DFT results

Q: What does PBE+D3(BJ) give for a neutral Mo-on-W antisite (site 1 of 2) in NbW2MoSe8 (Pmm2) (24-atom cell)?
A: The mean density of states in a window of roughly ±0.4 eV centred on EF is 0.266 states/eV per atom.

Task: estimate the LDA result for Nb on the Ti site (site 3 of 3) in Ti3Cr3Al2C4 (No. 156) (16.7% Nb doping).
Answer: mean density of states in a window of roughly ±0.4 eV centred on EF 0.710 states/eV per atom, spin polarization around the Fermi energy 19.29 %, total spin magnetic moment of the cell 4.485 μ_B and highest spin magnetic moment among all atomic sites 1.091 μ_B

Task: estimate the PBEsol result for GeSi4C (No. 156).
Answer: mean density of states in a window of roughly ±0.4 eV centred on EF 0.147 states/eV per atom

Measurements on V4GaS8 (R3m) find an ordered moment of 0.3 μB (for V, the larger of two sites' moments, at 1.5 K, by neutron diffraction, on a powder).
Task: estimate the r²SCAN result for V4GaS8 (F-43m).
Answer: mean density of states in a window of roughly ±0.4 eV centred on EF 0.205 states/eV per atom, spin polarization around the Fermi energy -64.99 % and highest spin magnetic moment among all atomic sites 1.289 μ_B

Q: What does optB88-vdW give for a neutral vacancy on the Si sublattice (site 3 of 4) in ordered Hf0.25Ti0.75Si (No. 6) (calculated in a cell of 32 atoms)?
A: The mean density of states in a window of roughly ±0.4 eV centred on EF is 0.536 states/eV per atom.

Q: What does PBEsol give for Sr3CrN3 (No. 176)?
A: The mean density of states in a window of roughly ±0.4 eV centred on EF is 0.294 states/eV per atom.

Q: What does PBEsol give for Ge on the Si site (next to 1 Mo, 6 Si, 4 Ti and 1 W) in ordered TiW0.5Mo0.5Si2 (No. 25) (with 25% germanium and +1.5% equibiaxial strain parallel to (001) in the ordered crystal's frame)?
A: The mean density of states in a window of roughly ±0.4 eV centred on EF is 0.462 states/eV per atom.

Task: estimate the PBEsol result for a neutral vacancy on the In sublattice (3-fold site) in In2AlNSb2 (No. 156) (calculated in a cell of 24 atoms).
Answer: mean density of states in a window of roughly ±0.4 eV centred on EF 0.307 states/eV per atom

Q: What does r²SCAN give for Sb on the Ge site (next to 4 Si) in ordered Si0.5Ge0.4Sn0.1 (No. 160) (8.33% Sb doping)?
A: The mean density of states in a window of roughly ±0.4 eV centred on EF is 0.165 states/eV per atom.

Q: What does PBE give for Li substituting for Ni (site 5 of 6) in Mn2FeCo3Ni6 (Pmm2) (16.7% Li)?
A: The mean density of states in a window of roughly ±0.4 eV centred on EF is 1.075 states/eV per atom, the spin polarization around the Fermi energy is -25.06 %, the total spin magnetic moment of the cell is 16.35 μ_B and the highest spin magnetic moment among all atomic sites is 3.110 μ_B.

Task: estimate the r²SCAN result for O on the N site in TiHfCN (No. 160) (25% O doping).
Answer: mean density of states in a window of roughly ±0.4 eV centred on EF 0.303 states/eV per atom

Task: estimate the PBEsol result for ScMn2S3 (No. 71).
Answer: mean density of states in a window of roughly ±0.4 eV centred on EF 0.415 states/eV per atom, spin polarization around the Fermi energy -42.88 %, highest spin magnetic moment among all atomic sites 4.041 μ_B, isotropically averaged Drude plasma energy 3.865 eV, ρ0λ averaged over transport directions 17.09 10⁻¹⁶ Ω m² and ΔH_mix relative to ScS (Fm-3m) and MnS (Fm-3m) -17.15 meV atom⁻¹